crystal  space group  case  experiment  theory  remark  result
K2O  Pnma, No. 62  -  -  PBEsol  -  hole effective mass (harmonic mean over directions) 3.239 m_e; polycrystalline shear modulus in the Voigt-Reuss-Hill approximation 12.78 GPa; Hill Young's modulus EH 32.96 GPa; Hill-averaged Poisson ratio 0.289; polycrystalline longitudinal elastic wave velocity vl 4.046 km/s
NaP3  I4/mcm, No. 140  -  -  PBEsol+SOC  -  theoretical electronic band gap 0.4 eV
4H-SnS2  -  at p = 3 GPa  SnS2 (CdI2 type (C6), P-3m1) at ambient pressure: smallest direct gap 2.88 eV (direct transition, optical absorption)  LDA  -  theoretical minimum direct band gap 1.097 eV
PtNO2F6  Cmmm  at 1 GPa  -  rVV10  -  volume 12 Å^3/atom
SrCdIn  C2/m, No. 12  -  -  HISS  -  density of electronic states g(E) within roughly 0.2 eV on either side of the Fermi level 0.345 states/eV per atom
Ga3AlNAs3  Pm, No. 6  -  -  MACE-MPA-0+D3(BJ) (machine-learned potential)  -  minimum optical phonon frequency ω_min at the Γ point (imaginary modes negative) 64.93 1/cm
Zr2S  P6_3/mmc, No. 194  uniaxial [0001] strain of +1.5%, laterally clamped  -  WC  -  density of electronic states g(E) within roughly 0.2 eV on either side of the Fermi level 0.500 states/eV per atom
MnRuBi4  P2/m, No. 10  -  -  PBEsol  not the ground state  theoretical electronic band gap 0.0 eV
GaInNAs  Pmn2_1, No. 31  ε_biax = -1% in the (001) plane  -  r2SCAN  -  volume 19 Å^3/atom
LiI2  P-1, No. 2  -  -  PBEsol  -  minimum optical phonon frequency ω_min at the Γ point (imaginary modes negative) 12.05 1/cm; ⟨ε∞⟩ 5.258; orientationally averaged refractive index in the long-wavelength limit 2.293
B1 PbSe  -  ε_biax = -1.2% in the (110) plane  unstrained PbSe (Fm-3m): volume 28.67 Å³/atom (298 K, diffraction)  HSE06  -  volume 29 Å^3/atom
Rb2LiInF6  Fm-3m, No. 225  -  -  GLLB-SC  -  theoretical minimum direct band gap 9.884 eV